When unstrained Ga2CdSe4 (I-4) is measured, the electron mass is 0.14 m_e (single crystal, 13 K, analysis of measured exciton spectra). DFT (r2SCAN) gives defect chalcopyrite Ga2CdSe4 (biaxially strained by +4.5% in the (001) plane) a mean electron mass of 0.16 electron masses.
DFT (PBEsol) predicts that BiNbO4 [Pnna] (+3% shear strain between [100] and [010]) has a mean electron mass of 0.98 electron masses.
PBEsol+SOC predicts that Ga3P2As [Imm2, No. 44] (+2.4% [001] uniaxial strain) has a mean electron mass of 0.06 electron masses.
DFT-LDA gives AlGa4P5 [R3m, No. 160] (biaxially strained by -1.5% in the (0001) plane) a mean electron mass of 0.36 electron masses.